DFT results

Rb$_2$MgMnF$_6$ (No. 225), collinear AFM, moments changing sign from one (111) plane to the next by HSE06 hybrid DFT → computed band gap 6.18 eV
Ga$_3$AlNAs$_3$ (No. 156) by DFT (PBEsol) → mean atomic volume 19.8 Å³/atom
La$_4$GeAsTe$_2$ (No. 10), ε$_{biax}$ = -1% in the (010) plane by r2SCAN meta-GGA → unit-cell parameter a 7.675 angstrom, lattice parameter b 4.512 angstrom, cell length c 7.829 angstrom, mass per unit volume 6.212 g/cc, mean nearest-neighbour (NN) spacing 3.106 angstrom, d$_{min}$(Te–first shell) 3.260 angstrom
Pd$_5$Zn$_3$ (No. 65), ε$_{biax}$ = -1.5% in the (010) plane by PET-MAD-S 1.6 (machine-learned potential) → energy relative to the unstrained structure 4.285 meV/atom, average in-plane stress (tensile positive) -3.305 GPa
FeSbSe (No. 14) by r2SCAN meta-GGA → mean atomic volume 18.0 Å³/atom
SrAgCl$_6$ (No. 166) by SevenNet-0 (machine-learned potential) → mean atomic volume 29.2 Å³/atom
Nb$_4$TiC$_5$ (No. 166) by PET-OMat-S (machine-learned potential) (remark: without LO-TO splitting) → ω$_{max}$(Γ) 628 cm⁻¹
InLaAu$_2$Zn$_2$ (No. 12) by DFT (PBEsol) (remark: doubtful: it relaxed to a cell whose proportions differ from the given one's by over 8%) → elastic stiffness constant C$_{33}$ 96.25 GPa, elastic stiffness constant C$_{44}$ 28.01 GPa, VRH Poisson's ratio 0.353, longitudinal sound velocity v$_l$ (polycrystalline) 3.474 km/s, transverse sound velocity v$_t$ of the polycrystalline aggregate 1.658 km/s, Debye temperature (elastic) 203.4 K
FeMn$_2$Te$_4$ (No. 12) by PET-OMat-S (machine-learned potential) → bulk elastic modulus 37 GPa
iridium trioxide (IrO$_3$) (No. 167), ε$_{biax}$ = -1% in the (11-20) plane by DFT (PBEsol) → density of states within about 0.2 eV of the Fermi energy 0.455 states/eV per atom, energy relative to the unstrained structure 2.300 meV/atom, average in-plane stress (tensile positive) -3.093 GPa
stillwellite-type lead borophosphate, at 6 GPa by r2SCANh → computed band gap 6.11 eV
CsO$_2$Cl (No. 63), ε$_{biax}$ = +3% in the (100) plane by r2SCAN meta-GGA → m$_h$* (harmonic average over directions) 2.170 m_e
germanium dioxide (GeO$_2$) (No. 12) by HSE06 hybrid DFT → electron effective mass m* 0.50 m_e
B1 sodium chloride by DFT (PBEsol) → bulk elastic modulus 27 GPa; vs lab value: bulk modulus 26.6 GPa (4.2 K)
MgCd$_2$Te$_3$ (No. 156) by DFT (PBEsol) → m$_h$* (harmonic average over directions) 0.217 m_e
C$_9$H$_6$FeO$_8$ (No. 2), at 0.5 GPa by r2SCAN+D3(BJ) → unit-cell parameter a 6.204 angstrom, lattice parameter b 8.700 angstrom, cell length c 10.42 angstrom, mass per unit volume 1.875 g/cc, mean nearest-neighbour (NN) spacing 1.174 angstrom, d$_{min}$(C–first shell) 1.084 angstrom